When Sr2ZnO3 [P-3m1] is calculated with HSE, the computed E_g^dir is 4.094 eV. When TiFe6Ge6 [#71] (at the lattice parameters of MnFe6Ge6) is calculated with r²SCAN, the electronic DOS in a window of about ±0.4 eV centered on the Fermi energy is 0.478 states/eV per atom, the spin polarisation near the Fermi level is -20.56 % and the highest spin moment of any atom is 2.462 μB. As measured, unstrained TiFe6Ge6 (P6/mmm) has an ordered moment of 1.68 μB (for Fe, 2 K, powder neutron diffraction). When Hf2NbWC4 [#12] is calculated with SevenNet-0 (machine-learned potential), the K_0 is 289 GPa. When WTi3Se8 [#187] is calculated with LAK (remark: doubtful: it includes the strain energy of another functional's geometry), the formation enthalpy is -0.89 eV atom⁻¹.